{"formula": "HfZr2GeO8", "sg": "I-4", "case": "temperature: 300", "xc": "Boltzmann equation in PET-MAD, on a structure that the potential relaxed and DFT didn't", "direction-averaged lattice thermal conductivity at 300 K from the phonon BTE with a machine-learning interatomic potential [W m⁻¹ K⁻¹]": 3.21, "phonon thermal conductivity in the direction of highest conductivity at 300 K from Boltzmann transport calculations with an ML potential [W m⁻¹ K⁻¹]": 3.71, "smallest eigenvalue of κ_lat (ML potential, phonon BTE, T = 300 K) [W m⁻¹ K⁻¹]": 2.21, "MLIP-based Boltzmann-transport lattice thermal conductivity anisotropy (highest/lowest direction) at 300 K": 1.68, "average isotopically pure lattice thermal conductivity at 300 K (BTE, machine-learning potential) [W m⁻¹ K⁻¹]": 3.22, "mean ratio of phonon linewidth to phonon frequency at 300 K from the Boltzmann equation with MLIP force constants [%]": 2.66}
{"formula": "MgFeF4", "sg": "P21/m", "case": "temperature: 300", "xc": "Boltzmann equation in PET-OMat, on a structure that the potential relaxed and DFT didn't", "direction-averaged lattice thermal conductivity at 300 K from the phonon BTE with a machine-learning interatomic potential [W m⁻¹ K⁻¹]": 6.01, "phonon thermal conductivity in the direction of highest conductivity at 300 K from Boltzmann transport calculations with an ML potential [W m⁻¹ K⁻¹]": 10.14, "smallest eigenvalue of κ_lat (ML potential, phonon BTE, T = 300 K) [W m⁻¹ K⁻¹]": 3.66, "MLIP-based Boltzmann-transport lattice thermal conductivity anisotropy (highest/lowest direction) at 300 K": 2.77, "average isotopically pure lattice thermal conductivity at 300 K (BTE, machine-learning potential) [W m⁻¹ K⁻¹]": 6.02, "mean ratio of phonon linewidth to phonon frequency at 300 K from the Boltzmann equation with MLIP force constants [%]": 2.66}
{"formula": "RbYSiO4", "sg": "P212121", "case": "temperature: 300", "xc": "Boltzmann equation in PET-MAD, on a structure that the potential relaxed and DFT didn't", "direction-averaged lattice thermal conductivity at 300 K from the phonon BTE with a machine-learning interatomic potential [W m⁻¹ K⁻¹]": 1.57, "phonon thermal conductivity in the direction of highest conductivity at 300 K from Boltzmann transport calculations with an ML potential [W m⁻¹ K⁻¹]": 1.81, "smallest eigenvalue of κ_lat (ML potential, phonon BTE, T = 300 K) [W m⁻¹ K⁻¹]": 1.26, "MLIP-based Boltzmann-transport lattice thermal conductivity anisotropy (highest/lowest direction) at 300 K": 1.44, "average isotopically pure lattice thermal conductivity at 300 K (BTE, machine-learning potential) [W m⁻¹ K⁻¹]": 1.57, "mean ratio of phonon linewidth to phonon frequency at 300 K from the Boltzmann equation with MLIP force constants [%]": 2.90}
{"formula": "MgZnSe2", "sg": "P-4m2", "case": "temperature: 300", "xc": "Boltzmann equation in PET-MAD, on a structure that the potential relaxed and DFT didn't", "direction-averaged lattice thermal conductivity at 300 K from the phonon BTE with a machine-learning interatomic potential [W m⁻¹ K⁻¹]": 17.29, "phonon thermal conductivity in the direction of highest conductivity at 300 K from Boltzmann transport calculations with an ML potential [W m⁻¹ K⁻¹]": 18.03, "smallest eigenvalue of κ_lat (ML potential, phonon BTE, T = 300 K) [W m⁻¹ K⁻¹]": 15.82, "MLIP-based Boltzmann-transport lattice thermal conductivity anisotropy (highest/lowest direction) at 300 K": 1.14, "average isotopically pure lattice thermal conductivity at 300 K (BTE, machine-learning potential) [W m⁻¹ K⁻¹]": 18.59, "mean ratio of phonon linewidth to phonon frequency at 300 K from the Boltzmann equation with MLIP force constants [%]": 0.66}
{"formula": "PbCu2O2", "sg": "C2/c", "case": "temperature: 300", "xc": "Boltzmann equation in PET-MAD, on a structure that the potential relaxed and DFT didn't", "direction-averaged lattice thermal conductivity at 300 K from the phonon BTE with a machine-learning interatomic potential [W m⁻¹ K⁻¹]": 2.91, "phonon thermal conductivity in the direction of highest conductivity at 300 K from Boltzmann transport calculations with an ML potential [W m⁻¹ K⁻¹]": 3.52, "smallest eigenvalue of κ_lat (ML potential, phonon BTE, T = 300 K) [W m⁻¹ K⁻¹]": 2.42, "MLIP-based Boltzmann-transport lattice thermal conductivity anisotropy (highest/lowest direction) at 300 K": 1.45, "average isotopically pure lattice thermal conductivity at 300 K (BTE, machine-learning potential) [W m⁻¹ K⁻¹]": 2.93, "mean ratio of phonon linewidth to phonon frequency at 300 K from the Boltzmann equation with MLIP force constants [%]": 2.10}
{"formula": "barium monosulfide (BaS)", "sg": "P63/mmc", "case": "temperature: 300", "xc": "Boltzmann equation in PET-MAD, on a structure that the potential relaxed and DFT didn't", "direction-averaged lattice thermal conductivity at 300 K from the phonon BTE with a machine-learning interatomic potential [W m⁻¹ K⁻¹]": 3.63, "phonon thermal conductivity in the direction of highest conductivity at 300 K from Boltzmann transport calculations with an ML potential [W m⁻¹ K⁻¹]": 4.41, "smallest eigenvalue of κ_lat (ML potential, phonon BTE, T = 300 K) [W m⁻¹ K⁻¹]": 3.24, "MLIP-based Boltzmann-transport lattice thermal conductivity anisotropy (highest/lowest direction) at 300 K": 1.36, "average isotopically pure lattice thermal conductivity at 300 K (BTE, machine-learning potential) [W m⁻¹ K⁻¹]": 3.64, "mean ratio of phonon linewidth to phonon frequency at 300 K from the Boltzmann equation with MLIP force constants [%]": 3.52}
{"formula": "SrGe8O2", "sg": "P-3m1", "case": "temperature: 300", "xc": "Boltzmann equation in PET-MAD, on a structure that the potential relaxed and DFT didn't", "direction-averaged lattice thermal conductivity at 300 K from the phonon BTE with a machine-learning interatomic potential [W m⁻¹ K⁻¹]": 16.20, "phonon thermal conductivity in the direction of highest conductivity at 300 K from Boltzmann transport calculations with an ML potential [W m⁻¹ K⁻¹]": 17.12, "smallest eigenvalue of κ_lat (ML potential, phonon BTE, T = 300 K) [W m⁻¹ K⁻¹]": 14.36, "MLIP-based Boltzmann-transport lattice thermal conductivity anisotropy (highest/lowest direction) at 300 K": 1.19, "average isotopically pure lattice thermal conductivity at 300 K (BTE, machine-learning potential) [W m⁻¹ K⁻¹]": 17.05, "mean ratio of phonon linewidth to phonon frequency at 300 K from the Boltzmann equation with MLIP force constants [%]": 0.96}
{"formula": "dizinc titanate (Zn2TiO4)", "sg": "P4122", "case": "temperature: 300", "xc": "Boltzmann equation in PET-MAD, on a structure that the potential relaxed and DFT didn't", "direction-averaged lattice thermal conductivity at 300 K from the phonon BTE with a machine-learning interatomic potential [W m⁻¹ K⁻¹]": 4.69, "phonon thermal conductivity in the direction of highest conductivity at 300 K from Boltzmann transport calculations with an ML potential [W m⁻¹ K⁻¹]": 5.07, "smallest eigenvalue of κ_lat (ML potential, phonon BTE, T = 300 K) [W m⁻¹ K⁻¹]": 4.49, "MLIP-based Boltzmann-transport lattice thermal conductivity anisotropy (highest/lowest direction) at 300 K": 1.13, "average isotopically pure lattice thermal conductivity at 300 K (BTE, machine-learning potential) [W m⁻¹ K⁻¹]": 4.71, "mean ratio of phonon linewidth to phonon frequency at 300 K from the Boltzmann equation with MLIP force constants [%]": 4.53}
{"formula": "cubic spinel zinc gallium oxide", "case": "temperature: 300", "xc": "Boltzmann equation in PET-MAD, on a structure that the potential relaxed and DFT didn't", "direction-averaged lattice thermal conductivity at 300 K from the phonon BTE with a machine-learning interatomic potential [W m⁻¹ K⁻¹]": 21.08, "phonon thermal conductivity in the direction of highest conductivity at 300 K from Boltzmann transport calculations with an ML potential [W m⁻¹ K⁻¹]": 21.08, "smallest eigenvalue of κ_lat (ML potential, phonon BTE, T = 300 K) [W m⁻¹ K⁻¹]": 21.08, "MLIP-based Boltzmann-transport lattice thermal conductivity anisotropy (highest/lowest direction) at 300 K": 1.00, "average isotopically pure lattice thermal conductivity at 300 K (BTE, machine-learning potential) [W m⁻¹ K⁻¹]": 21.55, "mean ratio of phonon linewidth to phonon frequency at 300 K from the Boltzmann equation with MLIP force constants [%]": 1.61, "measured": "thermal conductivity = 22.1 W/(m K) (spinel, single crystal, 298 K)"}
{"formula": "titanium nitride iodide (TiNI)", "sg": "Pmmn", "case": "temperature: 300", "xc": "Boltzmann equation in PET-MAD, on a structure that the potential relaxed and DFT didn't", "direction-averaged lattice thermal conductivity at 300 K from the phonon BTE with a machine-learning interatomic potential [W m⁻¹ K⁻¹]": 10.36, "phonon thermal conductivity in the direction of highest conductivity at 300 K from Boltzmann transport calculations with an ML potential [W m⁻¹ K⁻¹]": 15.14, "smallest eigenvalue of κ_lat (ML potential, phonon BTE, T = 300 K) [W m⁻¹ K⁻¹]": 1.30, "MLIP-based Boltzmann-transport lattice thermal conductivity anisotropy (highest/lowest direction) at 300 K": 11.62, "average isotopically pure lattice thermal conductivity at 300 K (BTE, machine-learning potential) [W m⁻¹ K⁻¹]": 10.39, "mean ratio of phonon linewidth to phonon frequency at 300 K from the Boltzmann equation with MLIP force constants [%]": 1.90}
{"formula": "LiLuMg4S6", "sg": "Fddd", "case": "temperature: 300", "xc": "Boltzmann equation in PET-MAD, on a structure that the potential relaxed and DFT didn't", "direction-averaged lattice thermal conductivity at 300 K from the phonon BTE with a machine-learning interatomic potential [W m⁻¹ K⁻¹]": 3.83, "phonon thermal conductivity in the direction of highest conductivity at 300 K from Boltzmann transport calculations with an ML potential [W m⁻¹ K⁻¹]": 4.03, "smallest eigenvalue of κ_lat (ML potential, phonon BTE, T = 300 K) [W m⁻¹ K⁻¹]": 3.42, "MLIP-based Boltzmann-transport lattice thermal conductivity anisotropy (highest/lowest direction) at 300 K": 1.18, "average isotopically pure lattice thermal conductivity at 300 K (BTE, machine-learning potential) [W m⁻¹ K⁻¹]": 3.85, "mean ratio of phonon linewidth to phonon frequency at 300 K from the Boltzmann equation with MLIP force constants [%]": 2.30}
{"formula": "diindium trisulfide (In2S3)", "sg": "R-3c", "case": "temperature: 300", "xc": "Boltzmann equation in PET-MAD, on a structure that the potential relaxed and DFT didn't", "direction-averaged lattice thermal conductivity at 300 K from the phonon BTE with a machine-learning interatomic potential [W m⁻¹ K⁻¹]": 3.52, "phonon thermal conductivity in the direction of highest conductivity at 300 K from Boltzmann transport calculations with an ML potential [W m⁻¹ K⁻¹]": 4.41, "smallest eigenvalue of κ_lat (ML potential, phonon BTE, T = 300 K) [W m⁻¹ K⁻¹]": 3.07, "MLIP-based Boltzmann-transport lattice thermal conductivity anisotropy (highest/lowest direction) at 300 K": 1.43, "average isotopically pure lattice thermal conductivity at 300 K (BTE, machine-learning potential) [W m⁻¹ K⁻¹]": 3.52, "mean ratio of phonon linewidth to phonon frequency at 300 K from the Boltzmann equation with MLIP force constants [%]": 3.10}
{"formula": "LiScSeS", "sg": "P3m1", "case": "temperature: 300, grain: 20", "xc": "Boltzmann equation in PET-MAD, on a structure that the potential relaxed and DFT didn't", "direction-averaged lattice thermal conductivity at 300 K from the phonon BTE with a machine-learning interatomic potential [W m⁻¹ K⁻¹]": 9.99, "phonon thermal conductivity in the direction of highest conductivity at 300 K from Boltzmann transport calculations with an ML potential [W m⁻¹ K⁻¹]": 11.83, "smallest eigenvalue of κ_lat (ML potential, phonon BTE, T = 300 K) [W m⁻¹ K⁻¹]": 6.29, "MLIP-based Boltzmann-transport lattice thermal conductivity anisotropy (highest/lowest direction) at 300 K": 1.88, "average isotopically pure lattice thermal conductivity at 300 K (BTE, machine-learning potential) [W m⁻¹ K⁻¹]": 10.25, "mean ratio of phonon linewidth to phonon frequency at 300 K from the Boltzmann equation with MLIP force constants [%]": 1.41}
{"formula": "SrHf(BO3)2", "sg": "R-3", "case": "temperature: 300", "xc": "Boltzmann equation in PET-MAD, on a structure that the potential relaxed and DFT didn't", "direction-averaged lattice thermal conductivity at 300 K from the phonon BTE with a machine-learning interatomic potential [W m⁻¹ K⁻¹]": 3.91, "phonon thermal conductivity in the direction of highest conductivity at 300 K from Boltzmann transport calculations with an ML potential [W m⁻¹ K⁻¹]": 4.09, "smallest eigenvalue of κ_lat (ML potential, phonon BTE, T = 300 K) [W m⁻¹ K⁻¹]": 3.55, "MLIP-based Boltzmann-transport lattice thermal conductivity anisotropy (highest/lowest direction) at 300 K": 1.15, "average isotopically pure lattice thermal conductivity at 300 K (BTE, machine-learning potential) [W m⁻¹ K⁻¹]": 3.95, "mean ratio of phonon linewidth to phonon frequency at 300 K from the Boltzmann equation with MLIP force constants [%]": 2.44}
{"formula": "KLi2Ba4Ru2H15", "sg": "P-3m1", "case": "temperature: 300", "xc": "Boltzmann equation in PET-MAD, on a structure that the potential relaxed and DFT didn't", "direction-averaged lattice thermal conductivity at 300 K from the phonon BTE with a machine-learning interatomic potential [W m⁻¹ K⁻¹]": 4.38, "phonon thermal conductivity in the direction of highest conductivity at 300 K from Boltzmann transport calculations with an ML potential [W m⁻¹ K⁻¹]": 4.97, "smallest eigenvalue of κ_lat (ML potential, phonon BTE, T = 300 K) [W m⁻¹ K⁻¹]": 3.20, "MLIP-based Boltzmann-transport lattice thermal conductivity anisotropy (highest/lowest direction) at 300 K": 1.56, "average isotopically pure lattice thermal conductivity at 300 K (BTE, machine-learning potential) [W m⁻¹ K⁻¹]": 4.56, "mean ratio of phonon linewidth to phonon frequency at 300 K from the Boltzmann equation with MLIP force constants [%]": 2.62}
{"formula": "Cu2Pd2O3", "sg": "I41/amd", "case": "temperature: 300", "xc": "Boltzmann equation in PET-MAD, on a structure that the potential relaxed and DFT didn't", "direction-averaged lattice thermal conductivity at 300 K from the phonon BTE with a machine-learning interatomic potential [W m⁻¹ K⁻¹]": 13.41, "phonon thermal conductivity in the direction of highest conductivity at 300 K from Boltzmann transport calculations with an ML potential [W m⁻¹ K⁻¹]": 14.69, "smallest eigenvalue of κ_lat (ML potential, phonon BTE, T = 300 K) [W m⁻¹ K⁻¹]": 10.86, "MLIP-based Boltzmann-transport lattice thermal conductivity anisotropy (highest/lowest direction) at 300 K": 1.35, "average isotopically pure lattice thermal conductivity at 300 K (BTE, machine-learning potential) [W m⁻¹ K⁻¹]": 14.03, "mean ratio of phonon linewidth to phonon frequency at 300 K from the Boltzmann equation with MLIP force constants [%]": 0.75}
{"formula": "Hg2GeTe4", "sg": "I-4", "case": "temperature: 300", "xc": "Boltzmann equation in PET-MAD, on a structure that the potential relaxed and DFT didn't", "direction-averaged lattice thermal conductivity at 300 K from the phonon BTE with a machine-learning interatomic potential [W m⁻¹ K⁻¹]": 1.04, "phonon thermal conductivity in the direction of highest conductivity at 300 K from Boltzmann transport calculations with an ML potential [W m⁻¹ K⁻¹]": 1.16, "smallest eigenvalue of κ_lat (ML potential, phonon BTE, T = 300 K) [W m⁻¹ K⁻¹]": 0.81, "MLIP-based Boltzmann-transport lattice thermal conductivity anisotropy (highest/lowest direction) at 300 K": 1.44, "average isotopically pure lattice thermal conductivity at 300 K (BTE, machine-learning potential) [W m⁻¹ K⁻¹]": 1.05, "mean ratio of phonon linewidth to phonon frequency at 300 K from the Boltzmann equation with MLIP force constants [%]": 2.90, "measured": "thermal conductivity = 1 W/(m K) (polycrystal, 323 K, less the electrons' part)"}
{"formula": "Mg2NiO3", "sg": "Immm", "case": "temperature: 300, grain: 20", "xc": "Boltzmann equation in PET-OMat, on a structure that the potential relaxed and DFT didn't", "direction-averaged lattice thermal conductivity at 300 K from the phonon BTE with a machine-learning interatomic potential [W m⁻¹ K⁻¹]": 24.98, "phonon thermal conductivity in the direction of highest conductivity at 300 K from Boltzmann transport calculations with an ML potential [W m⁻¹ K⁻¹]": 26.73, "smallest eigenvalue of κ_lat (ML potential, phonon BTE, T = 300 K) [W m⁻¹ K⁻¹]": 22.54, "MLIP-based Boltzmann-transport lattice thermal conductivity anisotropy (highest/lowest direction) at 300 K": 1.19, "average isotopically pure lattice thermal conductivity at 300 K (BTE, machine-learning potential) [W m⁻¹ K⁻¹]": 26.02, "mean ratio of phonon linewidth to phonon frequency at 300 K from the Boltzmann equation with MLIP force constants [%]": 1.23}
{"formula": "LuAlO3", "sg": "P63cm", "case": "temperature: 300", "xc": "Boltzmann equation in PET-MAD, on a structure that the potential relaxed and DFT didn't", "direction-averaged lattice thermal conductivity at 300 K from the phonon BTE with a machine-learning interatomic potential [W m⁻¹ K⁻¹]": 13.88, "phonon thermal conductivity in the direction of highest conductivity at 300 K from Boltzmann transport calculations with an ML potential [W m⁻¹ K⁻¹]": 15.60, "smallest eigenvalue of κ_lat (ML potential, phonon BTE, T = 300 K) [W m⁻¹ K⁻¹]": 13.02, "MLIP-based Boltzmann-transport lattice thermal conductivity anisotropy (highest/lowest direction) at 300 K": 1.20, "average isotopically pure lattice thermal conductivity at 300 K (BTE, machine-learning potential) [W m⁻¹ K⁻¹]": 14.02, "mean ratio of phonon linewidth to phonon frequency at 300 K from the Boltzmann equation with MLIP force constants [%]": 1.50, "measured": "LuAlO3 (perovskite, Pnma): thermal conductivity = 11 W/(m K) (298 K, undoped, average of literature values)"}
{"formula": "gallium mononitride (GaN)", "case": "temperature: 300, grain: 20", "xc": "Boltzmann equation in PET-MAD, on a structure that the potential relaxed and DFT didn't", "direction-averaged lattice thermal conductivity at 300 K from the phonon BTE with a machine-learning interatomic potential [W m⁻¹ K⁻¹]": 214.21, "phonon thermal conductivity in the direction of highest conductivity at 300 K from Boltzmann transport calculations with an ML potential [W m⁻¹ K⁻¹]": 214.31, "smallest eigenvalue of κ_lat (ML potential, phonon BTE, T = 300 K) [W m⁻¹ K⁻¹]": 214.16, "MLIP-based Boltzmann-transport lattice thermal conductivity anisotropy (highest/lowest direction) at 300 K": 1.00, "average isotopically pure lattice thermal conductivity at 300 K (BTE, machine-learning potential) [W m⁻¹ K⁻¹]": 290.81, "mean ratio of phonon linewidth to phonon frequency at 300 K from the Boltzmann equation with MLIP force constants [%]": 0.17, "measured": "thermal conductivity = 2.3 W/(cm K), or 230 W/(m K) (bulk)"}
{"formula": "Pt2TiO6", "sg": "P321", "case": "temperature: 300", "xc": "Boltzmann equation in PET-MAD, on a structure that the potential relaxed and DFT didn't", "direction-averaged lattice thermal conductivity at 300 K from the phonon BTE with a machine-learning interatomic potential [W m⁻¹ K⁻¹]": 28.88, "phonon thermal conductivity in the direction of highest conductivity at 300 K from Boltzmann transport calculations with an ML potential [W m⁻¹ K⁻¹]": 34.78, "smallest eigenvalue of κ_lat (ML potential, phonon BTE, T = 300 K) [W m⁻¹ K⁻¹]": 25.93, "MLIP-based Boltzmann-transport lattice thermal conductivity anisotropy (highest/lowest direction) at 300 K": 1.34, "average isotopically pure lattice thermal conductivity at 300 K (BTE, machine-learning potential) [W m⁻¹ K⁻¹]": 29.49, "mean ratio of phonon linewidth to phonon frequency at 300 K from the Boltzmann equation with MLIP force constants [%]": 0.63}
{"formula": "NaAg3Ni2O6", "sg": "C2/m", "case": "temperature: 300", "xc": "Boltzmann equation in PET-MAD, on a structure that the potential relaxed and DFT didn't", "direction-averaged lattice thermal conductivity at 300 K from the phonon BTE with a machine-learning interatomic potential [W m⁻¹ K⁻¹]": 13.18, "phonon thermal conductivity in the direction of highest conductivity at 300 K from Boltzmann transport calculations with an ML potential [W m⁻¹ K⁻¹]": 18.73, "smallest eigenvalue of κ_lat (ML potential, phonon BTE, T = 300 K) [W m⁻¹ K⁻¹]": 10.14, "MLIP-based Boltzmann-transport lattice thermal conductivity anisotropy (highest/lowest direction) at 300 K": 1.85, "average isotopically pure lattice thermal conductivity at 300 K (BTE, machine-learning potential) [W m⁻¹ K⁻¹]": 13.38, "mean ratio of phonon linewidth to phonon frequency at 300 K from the Boltzmann equation with MLIP force constants [%]": 1.21}
{"formula": "AlGe2P", "sg": "Pmm2", "case": "temperature: 300", "xc": "Boltzmann equation in PET-MAD, on a structure that the potential relaxed and DFT didn't", "direction-averaged lattice thermal conductivity at 300 K from the phonon BTE with a machine-learning interatomic potential [W m⁻¹ K⁻¹]": 22.69, "phonon thermal conductivity in the direction of highest conductivity at 300 K from Boltzmann transport calculations with an ML potential [W m⁻¹ K⁻¹]": 30.56, "smallest eigenvalue of κ_lat (ML potential, phonon BTE, T = 300 K) [W m⁻¹ K⁻¹]": 15.73, "MLIP-based Boltzmann-transport lattice thermal conductivity anisotropy (highest/lowest direction) at 300 K": 1.94, "average isotopically pure lattice thermal conductivity at 300 K (BTE, machine-learning potential) [W m⁻¹ K⁻¹]": 24.37, "mean ratio of phonon linewidth to phonon frequency at 300 K from the Boltzmann equation with MLIP force constants [%]": 0.40}
{"formula": "CuPtO2", "sg": "Pmna", "case": "temperature: 300, grain: 50", "xc": "Boltzmann equation in PET-OMat, on a structure that the potential relaxed and DFT didn't", "direction-averaged lattice thermal conductivity at 300 K from the phonon BTE with a machine-learning interatomic potential [W m⁻¹ K⁻¹]": 25.80, "phonon thermal conductivity in the direction of highest conductivity at 300 K from Boltzmann transport calculations with an ML potential [W m⁻¹ K⁻¹]": 32.95, "smallest eigenvalue of κ_lat (ML potential, phonon BTE, T = 300 K) [W m⁻¹ K⁻¹]": 18.32, "MLIP-based Boltzmann-transport lattice thermal conductivity anisotropy (highest/lowest direction) at 300 K": 1.80, "average isotopically pure lattice thermal conductivity at 300 K (BTE, machine-learning potential) [W m⁻¹ K⁻¹]": 26.21, "mean ratio of phonon linewidth to phonon frequency at 300 K from the Boltzmann equation with MLIP force constants [%]": 1.15}
{"formula": "Co4Sn6Te3S3", "sg": "R-3", "case": "temperature: 300", "xc": "Boltzmann equation in PET-MAD, on a structure that the potential relaxed and DFT didn't", "direction-averaged lattice thermal conductivity at 300 K from the phonon BTE with a machine-learning interatomic potential [W m⁻¹ K⁻¹]": 1.33, "phonon thermal conductivity in the direction of highest conductivity at 300 K from Boltzmann transport calculations with an ML potential [W m⁻¹ K⁻¹]": 1.44, "smallest eigenvalue of κ_lat (ML potential, phonon BTE, T = 300 K) [W m⁻¹ K⁻¹]": 1.28, "MLIP-based Boltzmann-transport lattice thermal conductivity anisotropy (highest/lowest direction) at 300 K": 1.12, "average isotopically pure lattice thermal conductivity at 300 K (BTE, machine-learning potential) [W m⁻¹ K⁻¹]": 1.35, "mean ratio of phonon linewidth to phonon frequency at 300 K from the Boltzmann equation with MLIP force constants [%]": 1.74}
{"formula": "K6ZnGa4Ge17Si12", "sg": "F-43m", "case": "temperature: 300", "xc": "Boltzmann equation in PET-MAD, on a structure that the potential relaxed and DFT didn't", "direction-averaged lattice thermal conductivity at 300 K from the phonon BTE with a machine-learning interatomic potential [W m⁻¹ K⁻¹]": 0.76, "phonon thermal conductivity in the direction of highest conductivity at 300 K from Boltzmann transport calculations with an ML potential [W m⁻¹ K⁻¹]": 0.76, "smallest eigenvalue of κ_lat (ML potential, phonon BTE, T = 300 K) [W m⁻¹ K⁻¹]": 0.76, "MLIP-based Boltzmann-transport lattice thermal conductivity anisotropy (highest/lowest direction) at 300 K": 1.00, "average isotopically pure lattice thermal conductivity at 300 K (BTE, machine-learning potential) [W m⁻¹ K⁻¹]": 0.79, "mean ratio of phonon linewidth to phonon frequency at 300 K from the Boltzmann equation with MLIP force constants [%]": 2.01}
{"formula": "ZnGa2GeN4", "sg": "I-42m", "case": "temperature: 300", "xc": "Boltzmann equation in PET-MAD, on a structure that the potential relaxed and DFT didn't", "direction-averaged lattice thermal conductivity at 300 K from the phonon BTE with a machine-learning interatomic potential [W m⁻¹ K⁻¹]": 90.76, "phonon thermal conductivity in the direction of highest conductivity at 300 K from Boltzmann transport calculations with an ML potential [W m⁻¹ K⁻¹]": 91.85, "smallest eigenvalue of κ_lat (ML potential, phonon BTE, T = 300 K) [W m⁻¹ K⁻¹]": 90.22, "MLIP-based Boltzmann-transport lattice thermal conductivity anisotropy (highest/lowest direction) at 300 K": 1.02, "average isotopically pure lattice thermal conductivity at 300 K (BTE, machine-learning potential) [W m⁻¹ K⁻¹]": 101.59, "mean ratio of phonon linewidth to phonon frequency at 300 K from the Boltzmann equation with MLIP force constants [%]": 0.39}
{"formula": "K6NaGeVO8", "sg": "P21", "case": "temperature: 300", "xc": "Boltzmann equation in PET-MAD, on a structure that the potential relaxed and DFT didn't", "direction-averaged lattice thermal conductivity at 300 K from the phonon BTE with a machine-learning interatomic potential [W m⁻¹ K⁻¹]": 0.68, "phonon thermal conductivity in the direction of highest conductivity at 300 K from Boltzmann transport calculations with an ML potential [W m⁻¹ K⁻¹]": 0.79, "smallest eigenvalue of κ_lat (ML potential, phonon BTE, T = 300 K) [W m⁻¹ K⁻¹]": 0.59, "MLIP-based Boltzmann-transport lattice thermal conductivity anisotropy (highest/lowest direction) at 300 K": 1.34, "average isotopically pure lattice thermal conductivity at 300 K (BTE, machine-learning potential) [W m⁻¹ K⁻¹]": 0.69, "mean ratio of phonon linewidth to phonon frequency at 300 K from the Boltzmann equation with MLIP force constants [%]": 7.44}
{"formula": "Rb4Zn6Ga4SnSb12", "sg": "I-43m", "case": "temperature: 300", "xc": "Boltzmann equation in PET-MAD, on a structure that the potential relaxed and DFT didn't", "direction-averaged lattice thermal conductivity at 300 K from the phonon BTE with a machine-learning interatomic potential [W m⁻¹ K⁻¹]": 1.77, "phonon thermal conductivity in the direction of highest conductivity at 300 K from Boltzmann transport calculations with an ML potential [W m⁻¹ K⁻¹]": 1.77, "smallest eigenvalue of κ_lat (ML potential, phonon BTE, T = 300 K) [W m⁻¹ K⁻¹]": 1.77, "MLIP-based Boltzmann-transport lattice thermal conductivity anisotropy (highest/lowest direction) at 300 K": 1.00, "average isotopically pure lattice thermal conductivity at 300 K (BTE, machine-learning potential) [W m⁻¹ K⁻¹]": 1.78, "mean ratio of phonon linewidth to phonon frequency at 300 K from the Boltzmann equation with MLIP force constants [%]": 1.42}
{"formula": "La4Sn3GeO14", "sg": "R-3m", "case": "temperature: 300", "xc": "Boltzmann equation in PET-MAD, on a structure that the potential relaxed and DFT didn't", "direction-averaged lattice thermal conductivity at 300 K from the phonon BTE with a machine-learning interatomic potential [W m⁻¹ K⁻¹]": 4.47, "phonon thermal conductivity in the direction of highest conductivity at 300 K from Boltzmann transport calculations with an ML potential [W m⁻¹ K⁻¹]": 5.49, "smallest eigenvalue of κ_lat (ML potential, phonon BTE, T = 300 K) [W m⁻¹ K⁻¹]": 3.96, "MLIP-based Boltzmann-transport lattice thermal conductivity anisotropy (highest/lowest direction) at 300 K": 1.39, "average isotopically pure lattice thermal conductivity at 300 K (BTE, machine-learning potential) [W m⁻¹ K⁻¹]": 4.48, "mean ratio of phonon linewidth to phonon frequency at 300 K from the Boltzmann equation with MLIP force constants [%]": 2.60}
{"formula": "calcium magnesium dioxide (CaMgO2)", "sg": "R-3m", "case": "temperature: 300, grain: 20", "xc": "Boltzmann equation in PET-MAD, on a structure that the potential relaxed and DFT didn't", "direction-averaged lattice thermal conductivity at 300 K from the phonon BTE with a machine-learning interatomic potential [W m⁻¹ K⁻¹]": 14.70, "phonon thermal conductivity in the direction of highest conductivity at 300 K from Boltzmann transport calculations with an ML potential [W m⁻¹ K⁻¹]": 16.96, "smallest eigenvalue of κ_lat (ML potential, phonon BTE, T = 300 K) [W m⁻¹ K⁻¹]": 13.56, "MLIP-based Boltzmann-transport lattice thermal conductivity anisotropy (highest/lowest direction) at 300 K": 1.25, "average isotopically pure lattice thermal conductivity at 300 K (BTE, machine-learning potential) [W m⁻¹ K⁻¹]": 15.23, "mean ratio of phonon linewidth to phonon frequency at 300 K from the Boltzmann equation with MLIP force constants [%]": 1.81}
{"formula": "magnesium dihydride (MgH2)", "sg": "P-3m1", "case": "temperature: 300", "xc": "Boltzmann equation in PET-MAD, on a structure that the potential relaxed and DFT didn't", "direction-averaged lattice thermal conductivity at 300 K from the phonon BTE with a machine-learning interatomic potential [W m⁻¹ K⁻¹]": 15.82, "phonon thermal conductivity in the direction of highest conductivity at 300 K from Boltzmann transport calculations with an ML potential [W m⁻¹ K⁻¹]": 22.77, "smallest eigenvalue of κ_lat (ML potential, phonon BTE, T = 300 K) [W m⁻¹ K⁻¹]": 1.93, "MLIP-based Boltzmann-transport lattice thermal conductivity anisotropy (highest/lowest direction) at 300 K": 11.81, "average isotopically pure lattice thermal conductivity at 300 K (BTE, machine-learning potential) [W m⁻¹ K⁻¹]": 16.39, "mean ratio of phonon linewidth to phonon frequency at 300 K from the Boltzmann equation with MLIP force constants [%]": 5.30}